## RbKNiP2 [Cmcm]
r2SCAN meta-GGA results
V/N: 25.2 Å³/atom

## KMoON [P6₃mc, no. 186]
r2SCAN+rVV10 results
asymmetry parameter of the electric field gradient at the potassium site: 0.00
³⁹K quadrupolar coupling constant: 12.07 MHz

## LaLuBiO₂ [P4/mmm, no. 123]
r2SCAN+rVV10 results
current spin polarization (I_maj − I_min)/(I_maj + I_min): 0.0 %
vF (rms): 11.42 10⁵ m/s
smallest principal plasma frequency: 0.15 eV
bulk resistivity times mean free path, ρ0λ: 26.8 10⁻¹⁶ Ω m²
ρλ along the best axis: 17.9 10⁻¹⁶ Ω m²
maximum plasma energy ħω_p: 5.60 eV

## Cs2InBrF4 [P4/mmm]
r2SCAN+rVV10 results
magnetic moment per atom: 0.00 Bohr magnetons per atom

## NaRuBr₃ [R-3, no. 148]
r2SCAN+rVV10 results
magnetic moment per atom: 0.00 Bohr magnetons per atom

## Zr2CBi2 [R-3m]
r2SCAN+rVV10 results
energy width of the hyperbolic regime: 0.28 eV
C*: 4
lightness in CIE L*a*b* colour space: 79
red–green coordinate a*: -4
b* color value (+ yellow, − blue): 2
lowest plasma energy ħω_p over all polarisations: 0.79 eV

## Sr3SnS4 [R3m]
r2SCAN meta-GGA results
density ρ: 3.85 g cm⁻³
signed distance to the hull of all other phases (positive above): 3 meV atom⁻¹
cohesive energy Ec: 4.53 eV per atom

## NaGa₂Al₂ [I4/mmm, no. 139]
GGA-PBEsol results
phonon-limited resistivity along the most conductive direction at 300 K: 7.44 μΩ-cm
ratio of the largest to the smallest principal resistivity: 3.85
electron-phonon resistivity at 77 K in the Ziman approximation: 1.42 μΩ-cm
temperature coefficient of the phonon-limited resistivity at 300 K: 0.37 % per K
Drude transport lifetime τtr at T = 300 K: 17.8 fs
Drude plasma frequency ωp from PBEsol: 5.27 eV

## SbSBr [Pnma, no. 62]
HSE06 hybrid DFT results
calculated E_gap: 2.41 eV
observed: band gap = 2.22 eV

## TiVW₄ [P4/mmm, no. 123]
r2SCAN meta-GGA results
phonon-limited resistivity along the most conductive direction at 300 K: 8.15 μΩ-cm
ratio of the largest to the smallest principal resistivity: 1.77
electrical resistivity due to phonon scattering at 77 K, calculated with Ziman's formula and the r2SCAN functional: 1.19 μΩ-cm
r2SCAN relative temperature coefficient of the electron-phonon resistivity, d(ln ρ)/dT, at 300 K: 0.38 % per K
τ_Drude (300 K, r2SCAN): 13.2 fs
unscreened plasma frequency ωp from the r²SCAN functional: 6.23 eV

## BaCu₂O₂ [I4₁/amd, no. 141]
r2SCAN meta-GGA results
magnetic moment per atom: 0.00 Bohr magnetons per atom

## RbCuS [Cmcm]
r2SCAN+rVV10 results
density ρ: 3.14 g cm⁻³
signed distance to the hull of all other phases (positive above): 44 meV atom⁻¹
cohesive energy Ec: 3.49 eV per atom

## Li₂CaGeO₄ [I-42m, no. 121]
PBEsol, for one domain at 0 K results
unsigned longitudinal piezoelectric modulus d in the c direction: 0.0 pC/N

## Si₂IBr [P3m1, no. 156]
HSE06 hybrid DFT results
calculated smallest valence-to-conduction band separation at the same k-point: 1.49 eV

## NaNbO₂ [P-6m2, no. 187]
r2SCAN meta-GGA results
electron effective mass for density of states calculations: 4.13 mₑ
minimum directional electron effective mass: 0.99 mₑ
heaviest principal electron mass: 1.70 mₑ
energy separation to the next conduction band at the CBM: 0.38 eV
hole density-of-states effective mass: 0.74 mₑ
mh* along the lightest direction: 0.65 mₑ

## RbY(TeO₃)₂ [Pnma, no. 62]
r2SCAN meta-GGA results
high-frequency relative permittivity: 3.32
lowest optical phonon frequency at Γ: 33 cm-1
highest zone-centre phonon wavenumber with the longitudinal-optical (LO) correction: 821 cm-1